compound & symmetry & system & theory & remark & result & measured \\
\hline
Ta3CN2 & R32 & Mo substituting for Ta, 1 in 12 & r2SCAN & - & lattice constant a 5.132 Å; lattice constant c 8.603 Å; mean distance from the doped site to its 6 nearest neighbours 2.229 Å; change in volume per atom -0.691 % & - \\
PbSnSSe & No. 160 & - & PET-OMAD-S (machine-learned potential) & - & formation energy -0.5 eV per atom & - \\
(100) W$_5$Mo$_2$ surface & No. 69 & slab thickness = 6.3 Å & r2SCAN & - & mean distance to the nearest neighbour 2.538 Å; distance between the film's outermost nuclei 4.559 Å; shortest distance between two atoms 2.496 Å & - \\
sulvanite-type Cu3NbS4 & P-43m & - & PBEsol & - & mean electron effective mass 1.17 electron masses & - \\
Ti$_2$NbCN$_2$ & No. 38 & V$_{Nb}^{×}$ defect (next to 2 C and 4 N), 24-atom host supercell & SCAN & - & density of states within about 0.4 eV of the Fermi level 0.341 states/eV per atom & - \\
fcc technetium & - & - & PBEsol & - & volume 14 Å³ per atom & Tc (P63/mmc): volume 14.30 Å³/atom (diffraction) \\
MnAuSb & No. 216 & Co$_{Mn}$ defect, 25% Co-doped & revPBE & not the ground state & density of states within about 0.4 eV of the Fermi level 0.653 states/eV per atom; spin polarisation near the Fermi level -53.26 %; net spin moment of the cell 15.96 μB; largest spin moment on one atom 4.084 μB & - \\
Ba$_6$GaBiO$_2$ & No. 123 & - & PBE & - & formation energy -1.3 eV per atom & - \\
InGa$_3$Al$_2$N$_6$ & No. 156 & In$_{N}^{×}$ defect (site 1 of 6), relative to the pure elements, supercell of 36 atoms & SevenNet-0 (machine-learned potential) & - & formation energy 5.6 eV & - \\
(100) In$_2$Ga$_3$As$_5$ surface & No. 119 & slab thickness = 4.1 Å & PBE & - & ionization potential 4.9 eV & - \\
Ga$_4$AlN$_4$P & No. 160 & - & PBEsol & - & density of states within about 0.4 eV of the Fermi level 0.083 states/eV per atom & - \\
(001) bcc iron surface & No. 229 & slab thickness = 12.9 Å & EAM (force field) & - & surface energy 2.5 J/m² & Fe (Im-3m): mean surface energy 1.95 J/m² \\
(001) TiWO$_4$ surface & No. 113 & slab thickness = 11.6 Å & PBEsol & - & density of states at the Fermi level 0.506 states/eV per atom & - \\
TiMoTe$_4$ & No. 12 & isolated sheet, 1 ML & rev-vdW-DF2 & - & formation energy -0.3 eV per atom & - \\
(110) VCoSi surface & No. 216 & slab thickness = 9.5 Å & LDA & doubtful: it includes the strain energy of another functional's geometry & surface energy 3.1 J/m² & - \\
Na$_6$SnWO$_8$ & No. 3 & - & PBEsol & - & lattice constant a 5.451 Å; lattice constant b 6.601 Å; lattice constant c 5.783 Å & - \\